crystal & space group & system & lab value & method & mean atomic volume [Å3/atom] \\
\hline
hexagonal WSi2 & - & +1.6% uniaxial strain parallel to [11-20] & unstrained WSi2 (I4/mmm): volume = 13.48 Å³/atom (diffraction) & GGA-PBEsol & 13.4 \\
In5C3N & P63mc, no. 186 & - & - & r2SCAN meta-GGA & 16.7 \\
Sr2Ta2O7 & Cmcm & at 20 GPa & Sr2Ta2O7 (Cmc21) at ambient pressure: volume = 13.84 Å³/atom (diffraction) & r2SCAN meta-GGA & 12.2 \\
Zn3HfLi2 & P4/mmm, no. 123 & - & - & OFR2 & 15.0 \\